Computed values

crystal  space group  case  method  remark  ionisation energy [eV]  lab value
Mg2HgZnO4  Amm2  (010) surface, 12.0 Å film  DFT (PBE)  -  5.53  -
beta-Mg2Si  -  (110)-oriented surface, 9.0 Å film  DFT (PBE)  -  3.86  -
ordered ZnS0.4Se0.4Te0.2  Imm2, orthorhombic  (100)-oriented surface, 6.0 Å film  optB88-vdW  -  5.35  -
PbZrBr6  P312, trigonal  two-dimensional (2D) nanosheet, 3 layers  HSE06@PBE  -  7.46  -
MgPb3I8  P2/m, monoclinic  two-dimensional (2D) nanosheet, 2 layers  PBE+D3  -  6.10  -
rutile-type SiO2  -  (001)-oriented surface, 5.4 Å film  HSE06@PBE  -  9.27  SiO2 (amorphous): ionisation energy 9.4 eV
HfZrSe4  C2/m  sheet, 4 layers  DFT (LDA)  -  5.66  -
Ga2AlAs3  P3m1, trigonal  (11-20)-oriented surface, 6.1 Å film  SCAN  -  5.36  -
PtPdS4  P2/m, monoclinic  two-dimensional (2D) nanosheet, 2 layers  rev-vdW-DF2  -  5.77  -
In2AlAs3  P3m1, trigonal  (11-20)-oriented surface, 4.3 Å film  DFT (PBE)  -  5.29  -
ordered Hf0.2Zr0.8O2  I4/m, tetragonal  (101)-oriented surface, 8.5 Å film  DFT (LDA)  -  6.67  -
γ-InSe  R3m  sheet, 1 layer  r²SCAN+D3(BJ)  -  6.30  -
rhombohedral CrCl3  R-3, rhombohedral  two-dimensional (2D) nanosheet, 1 layer  DFT (LDA)  -  6.65  -
PbSnSTe  R3m, rhombohedral  (11-20)-oriented surface, 4.3 Å film  PW91  -  4.68  -
3C-SiC  F-43m  (110) surface, 6.2 Å film, hydrogen-capped  DFT (PBEsol)  -  5.14  -
K2PtC2  P-3m1, trigonal  (11-20)-oriented surface, 10.2 Å film  HSE06@PBE  -  3.01  -
LiNbO3-type LiTaO3  -  (11-20)-oriented surface, 5.2 Å film  DFT (PBE)  -  6.31  -
Ga3SeS2  C2/m  sheet, 3 layers  RPBE+D4  -  5.41  -
CuTe2Cl  P21/c  sheet, 1 layer  PBE+D3(BJ)  -  5.00  -
AuInTe2  R3m  (11-20) surface, 9.1 Å film  PBE+D3  -  4.99  -
PbSnI4  P2/m, monoclinic  two-dimensional (2D) nanosheet, 2 layers  PBEsol+D3  -  5.92  -
chalcopyrite ZnSnSb2  -  (110)-oriented surface, 4.5 Å film  DFT (PBEsol)  -  4.81  -
beta-Sn3N4  -  (0001)-oriented surface, 8.7 Å film  LAK  -  5.91  Sn3N4 (Fd-3m): ionisation energy 5.9 eV (film)
Sb2S3  Pnma  sheet, 2 layers  PBE+D3(BJ)  -  5.34  -
BiSbTe3  R3m, rhombohedral  two-dimensional (2D) nanosheet, 2 layers  r²SCAN+D3(BJ)  doubtful  4.96  -
In2AlP2Sb  Imm2, orthorhombic  (100)-oriented surface, 4.2 Å film  DFT (PBEsol)  -  5.12  -
ordered AlSe0.5S0.5  R3m, rhombohedral  two-dimensional (2D) nanosheet, 3 layers  PBE+D3(BJ)  doubtful  5.77  -
In2GaAs3  Imm2, orthorhombic  (100)-oriented surface, 8.4 Å film  DFT (PBE)  -  4.88  -
Ta2O5  Pmmn, orthorhombic  (100)-oriented surface, 7.7 Å film  DFT (PBE)  -  6.42  -
β-GaSe  P63/mmc, hexagonal  two-dimensional (2D) nanosheet, 3 layers  optB86b-vdW  -  5.47  GaSe (phase not stated): ionisation energy 5.4 eV
ordered In0.5Ga0.25Al0.25Sb  Cm, monoclinic  (010)-oriented surface, 4.5 Å film  DFT (PBE)  -  4.88  -
rock-salt AlN  -  (110)-oriented surface, 4.3 Å film  DFT (PBE)  -  4.38  AlN (P63mc): ionisation energy 9.5 eV (air-exposed epitaxial film, unchanged after sputter and anneal, synchrotron ARUPS)